Calculated properties

PBE run on hafnium orthosilicate (HfSiO4) in I41/amd finished: volume per atom = 11 Å3/atom [observed: volume 10.73 Å³/atom (diffraction)]
LDA run on Zr2HfTiO8 in P1 finished: volume per atom = 11 Å3/atom
PBEsol run on Mg2Zn3O5 in Cm finished: volume per atom = 12 Å3/atom
PBEsol run on In2GaAl2As5 in R3m finished: volume per atom = 25 Å3/atom